TbNi(SO4)(OH)3 (P212121): calculated and measured properties

Volume
- calculated, r2SCAN+U: 10.33 Å³/atom
- measured: 10.25 Å³/atom (223 K, diffraction)